Calculated properties

Ge$_2$NiPd$_2$Ru (#115), +0.5% uniaxial strain along [001] by DFT-r2SCAN -> volume per atom 14.4 Å³/atom
Br$_7$IMg$_2$V$_2$ (#8) by rVV10 (remark: not the ground state) -> volume per atom 27.3 Å³/atom
PdPtSi$_4$Zr$_4$ (#12) by DFT-PBEsol -> volume per atom 16.6 Å³/atom
ScInZr4N6 (C2/m) by HISS -> volume per atom 11.8 Å³/atom
AsPRu (#31), +2% biaxial strain in the (001) plane by DFT-PBEsol -> volume per atom 15.9 Å³/atom
CuTlO2 (R-3m) by DFT (LDA) -> volume per atom 15.1 Å³/atom
P$_2$SrZn$_2$ (#164) by PET-OMat-S (machine-learned potential) -> volume per atom 20.9 Å³/atom
IrMoNb$_2$ (#225) by MS2 -> volume per atom 16.3 Å³/atom
Al5As4Sb (I-4m2), +1% uniaxial strain along [001] by DFT-r2SCAN -> volume per atom 24.2 Å³/atom
Cs2ThI6 (P-3m1) by r2SCAN+D4 -> volume per atom 48.1 Å³/atom
La2MnSn (R3m) by PET-OMat-S (machine-learned potential) (remark: not the ground state) -> volume per atom 28.2 Å³/atom
In$_2$SSnTe$_4$ (#1) by DFT-r2SCAN (remark: doubtful: it relaxed to a cell whose proportions differ from the given one's by over 8%) -> volume per atom 39.6 Å³/atom
Al$_2$Ga$_3$N$_4$P (#160), +1% biaxial strain in the (10-10) plane by PET-OMAD-S (machine-learned potential) -> volume per atom 12.6 Å³/atom
Ba$_2$F$_2$HgTe$_2$ (#115) by DFT-r2SCAN -> volume per atom 28.4 Å³/atom
MgSc3Pd2 (P4/mmm) by PET-MAD-S 1.6 (machine-learned potential) -> volume per atom 19.6 Å³/atom
In$_4$NP$_2$Sb (#156) by DFT-PBEsol -> volume per atom 24.7 Å³/atom
Br$_3$ClPdTl$_2$ (#38) by r2SCAN+SOC -> volume per atom 33.6 Å³/atom
Rh5InAl4 (P4/mmm) by r2SCAN+SOC -> volume per atom 13.9 Å³/atom
FeLiO$_3$ (#148) by MACE-MPA-0+D3(BJ) (machine-learned potential) -> volume per atom 9.8 Å³/atom
NbPt$_3$ (#221), -0.5% biaxial strain in the (001) plane by DFT-r2SCAN -> volume per atom 15.6 Å³/atom [lab value: unstrained NbPt3 (P21/m): volume 15.35 Å³/atom (diffraction)]
GaRuSr$_2$ (#160) by rev-vdW-DF2 -> volume per atom 32.4 Å³/atom
Bi$_2$Cd$_2$Sr (#164) by DFT-r2SCAN -> volume per atom 32.7 Å³/atom
AlZnZr (#107) by DFT-HSE06 -> volume per atom 17.5 Å³/atom
magnesium metastannate (#11), -0.8% uniaxial strain along [010] by DFT-r2SCAN -> volume per atom 13.0 Å³/atom